intermetallic LiZn5 in P-62m, #189 by PET-MAD-S 1.6 (machine-learned potential) => average volume per atom 13.8 Å^3/atom
Ba2ZrTiO6 in Fm-3m by PBE => average volume per atom 14.1 Å^3/atom
hafnium titanium nitride (HfTi3N4) in C2/m, #12 by PET-MAD-S 1.6 (machine-learned potential) => average volume per atom 10.1 Å^3/atom
KNaAu2S2 in Amm2 by PBE => average volume per atom 27.8 Å^3/atom
RuNiSi4 in P4/mmm by SevenNet-l3i5 (machine-learned potential) (remark: doubtful: it relaxed to a cell whose proportions differ from the given one's by over 8%) => average volume per atom 14.2 Å^3/atom
AgAl in I41/amd by PET-OMat-S (machine-learned potential) => average volume per atom 16.9 Å^3/atom [measured: AgAl (R-3m): volume = 17.18 Å³/atom (diffraction)]
InGaNAs in P3m1 by PBEsol => average volume per atom 18.8 Å^3/atom
BaSrZrTiO6 in Pmm2, #25 by PBEsol => average volume per atom 13.3 Å^3/atom
magnesium cadmium zinc oxide (Mg3CdZn2O6) in Cm, #8 by PBEsol => average volume per atom 10.2 Å^3/atom
AlB3P4 in P-43m, #215 by PBE+D3(BJ) => average volume per atom 13.8 Å^3/atom
titanium cobalt palladium germanide (Ti3CoPd2Ge3) in Amm2, #38 by PBE => average volume per atom 15.2 Å^3/atom
cesium tin fluoride in Pm-3m, #221 by PBEsol => average volume per atom 20.8 Å^3/atom [measured: CsSnF3 (P21/c): volume = 22.72 Å³/atom (296 K, diffraction)]
tungsten ruthenium aluminum silicide (W3Ru3AlSi2) in P-62m, #189 by PET-OMat-S (machine-learned potential) => average volume per atom 14.4 Å^3/atom
magnesium scandium gallium oxide (MgScGaO4) in R3m, #160 by r2SCAN => average volume per atom 11.3 Å^3/atom
Ta2NbW5C2N6 in I4mm, #107 by LDA => average volume per atom 10.2 Å^3/atom
cesium titanium bromide (CsTiBr3) in P6_3/mmc, #194 by PET-OMat-S (machine-learned potential) => average volume per atom 33.4 Å^3/atom [measured: volume = 32.27 Å³/atom (diffraction)]